| Compound | Space group | Case | Functional | Remark | Result | experimental value |
|---|---|---|---|---|---|---|
| ordered Sn0.375Si0.625 | I-42m | - | GW (G0W0 from r2SCAN) | - | theoretical E_g^dir 1.108 eV | - |
| Ca2HfZrP4 | P2/m | - | MS-PBEl | - | mean atomic volume 21 A^3/atom | - |
| AlAsS4 | I-4 | - | r2SCAN+D4 | without LO-TO splitting | maximum zone-center phonon frequency (no LO-TO splitting) 457 cm-1 | - |
| Pb2Cd3SSe4 | Imm2 | - | optB86b-vdW | doubtful: it includes the strain energy of another functional's geometry | heat of formation -0.5 eV atom⁻¹ | - |
| YScGa2O4Se2 | I4mm | - | LDA | doubtful: it includes the strain energy of another functional's geometry | ΔE_mix vs. P4mm YGaO2Se and P4mm ScGaO2Se 1.282 meV/atom | - |
| HgTe | P42/mnm | +1.5% biaxial strain in the (001) plane | Stillinger-Weber (force field) | - | mean atomic volume 37 A^3/atom | unstrained HgTe (F-43m): volume 33.85 Å³/atom (diffraction) |
| CaSnSeO6 | P312 | - | LDA | - | elastic stiffness constant C13 62.70 GPa; elastic stiffness constant C33 129.0 GPa; elastic stiffness constant C44 51.02 GPa; ν (Hill average) 0.289; polycrystalline longitudinal sound velocity 6.247 km/s; transverse acoustic velocity v_T in polycrystalline form 3.401 km/s | - |
| CaMg2Hg2 | I4/mmm | - | r2SCAN+rVV10 | - | density of electronic states g(E) within roughly 0.2 eV on either side of the Fermi level 0.483 states/eV per atom | - |
| Nb2Mo2VCr3C4 | I4mm | - | GGA-PBEsol | - | heat of formation -0.3 eV atom⁻¹ | - |
| ordered Sn0.25Ge0.75S2 | P1 | - | PET-MAD-S 1.6 (machine-learned potential) | - | VRH shear modulus G 9.72 GPa; VRH Young's modulus 25.09 GPa; ω_max(Γ) of the simulation cell 431.6 cm-1; ΔE_mix vs. P21 SnS2 and P21 GeS2 -4.732 meV/atom; ν (Hill average) 0.291; polycrystalline longitudinal sound velocity 3.251 km/s | - |
| CdZnSeTe | P3m1 | - | Stillinger-Weber (force field) | without LO-TO splitting | maximum zone-center phonon frequency (no LO-TO splitting) 305 cm-1 | - |
| Al6P5As | C222 | +1.6% uniaxial strain along [010] | WC | - | theoretical E_g^dir 1.327 eV | - |
| Zn2AgB | R3m | - | r2SCAN+SOC | doubtful: it includes the strain energy of another functional's geometry | heat of formation 0.5 eV atom⁻¹ | - |
| CaRhO6I | P312 | - | GGA-PBEsol | - | static ε_r 11 | - |
| ordered Hf1.75Zr0.25Al | Cm | - | BEEF-vdW | - | mean atomic volume 21 A^3/atom | - |
| Hf2Ti2CN | Cmmm | - | r²SCAN | - | calculated density 9.305 g/cm^3; mean nearest-neighbor separation 2.154 Å; length of lattice vector a 7.033 Å; unit-cell parameter b 7.605 Å; length of lattice vector c 3.195 Å; ⟨d⟩ from the Ti site to its 3 NNs 2.121 Å | - |
| Nb4V2CN5 | P3m1 | - | r²SCAN | - | length of lattice vector a 2.932 Å; length of lattice vector c 16.22 Å; calculated density 7.639 g/cm^3; mean nearest-neighbor separation 2.142 Å | - |
| CdTiSeO6 | P312 | - | HSE | - | calculated density 5.365 g/cm^3; mean nearest-neighbor separation 1.865 Å; length of lattice vector a 4.979 Å; length of lattice vector c 4.833 Å; ⟨d⟩ from the Se site to its 6 NNs 1.786 Å | - |
| BaSrCa3O5 | Cm | - | r²SCAN | - | avg. distance from Sr to its 6 NNs 2.554 Å; avg. distance from Ca to its 6 NNs 2.463 Å | - |
| wurtzite AlP | P63mc | at 6 GPa | GGA-PBEsol | - | frequency of the lowest Γ-point optical mode (negative values denote imaginary frequencies) 85.44 cm-1; average lattice thermal conductivity at 300 K 65.82 W/m·K; lattice thermal conductivity κ_⊥ (normal to c) at 300 K 65.47 W/m·K; phonon thermal conductivity along the c-axis at 300 K 66.52 W/m·K; average κ_L at 300 K (isotopically pure) 65.82 W/m·K | AlP (F-43m) at ambient pressure: thermal conductivity 0.9 W/(cm K) (300 K); AlP (cubic, F-43m) at ambient pressure: thermal conductivity 92 W/(m K); AlP (zincblende, F-43m) at ambient pressure: thermal conductivity 90 W/(m K) (298 K) |
| Sc2Te | I4/mmm | +3% biaxial strain in the (001) plane, other dimensions held | HSE | - | frequency of the lowest Γ-point optical mode (negative values denote imaginary frequencies) 84.53 cm-1 | - |
| Ba2SeH2 | I4/mmm | -0.5% biaxial strain in the (100) plane | PET-OMat-S+D3(BJ) (machine-learned potential) | without LO-TO splitting | maximum zone-center phonon frequency (no LO-TO splitting) 853 cm-1 | - |
| Ti3AuN | Pm-3m | +1% biaxial strain in the (001) plane | MS1 | - | theoretical E_gap 0.0 eV | - |
| SrFe2Sb2 | P-3m1 | - | r²SCAN | doubtful | frequency of the lowest Γ-point optical mode (negative values denote imaginary frequencies) 54.32 cm-1 | - |